{"compound": "Ag₂ZnSnTe₄", "space_group": "#39", "method": "SevenNet-0 (machine-learned potential)", "mean atomic volume [Å3/atom]": 33.5}
{"compound": "PbY₂ZrO₆", "space_group": "#155", "method": "DFT-PBEsol", "mean atomic volume [Å3/atom]": 14.7}
{"compound": "wurtzite gallium(III) phosphide", "system": "+1% equibiaxial strain in (0001)", "method": "DFT-PBEsol", "mean atomic volume [Å3/atom]": 20.8, "measured": "unstrained GaP (F-43m): volume = 20.24 Å³/atom (diffraction)"}
{"compound": "BaSrHf2O6", "space_group": "Fm-3m", "system": "at 7.5 GPa", "method": "MACE-MPA-0 (machine-learned potential)", "mean atomic volume [Å3/atom]": 13.9}
{"compound": "GaAlO3", "space_group": "Cm", "system": "-1.5% uniaxial strain along [001]", "method": "DFT-PBEsol", "mean atomic volume [Å3/atom]": 9.9}
{"compound": "MgZn₅O₆", "space_group": "#156", "system": "+1% equibiaxial strain in (0001)", "method": "PET-OMAD-S (machine-learned potential)", "mean atomic volume [Å3/atom]": 11.9}
{"compound": "Al4AsSb3", "space_group": "Cm", "system": "+1.5% biaxial strain in the (010) plane", "method": "DFT-PBE", "mean atomic volume [Å3/atom]": 29.4}
{"compound": "LuCo₄Ni", "space_group": "#187", "method": "DFT-PBE", "mean atomic volume [Å3/atom]": 13.4}
{"compound": "SnGeSi₁₄", "space_group": "#111", "method": "GFN1-xTB (tight binding)", "mean atomic volume [Å3/atom]": 22.6}
{"compound": "CaYbMg4Bi4", "space_group": "C2/m", "method": "SevenNet-0 (machine-learned potential)", "mean atomic volume [Å3/atom]": 30.8}
{"compound": "ZrTa₂C₃", "space_group": "#15", "method": "DFT-PBE", "mean atomic volume [Å3/atom]": 11.7}
{"compound": "aluminum antimonide (AlSb)", "method": "DFT-PBEsol", "remark": "doubtful", "mean atomic volume [Å3/atom]": 29.2, "measured": "volume = 28.86 Å³/atom (diffraction)"}
{"compound": "InGa₃N₄", "space_group": "#156", "system": "uniaxially strained by -1% along [0001]", "method": "GFN1-xTB (tight binding)", "mean atomic volume [Å3/atom]": 13.9}
{"compound": "alpha-Sn2P2O7", "space_group": "P21/c", "system": "-0.5% biaxial strain in the (001) plane", "method": "DFT-PBEsol", "mean atomic volume [Å3/atom]": 15.0, "measured": "unstrained Sn2P2O7 (P-1): volume = 15.19 Å³/atom (293 K, diffraction)"}
{"compound": "Al₂PAs", "space_group": "#115", "method": "MS2", "mean atomic volume [Å3/atom]": 21.7}
{"compound": "BaCaTi₂O₆", "space_group": "#123", "system": "+1.5% equibiaxial strain in (001)", "method": "rigid-ion Morse (force field)", "mean atomic volume [Å3/atom]": 12.3}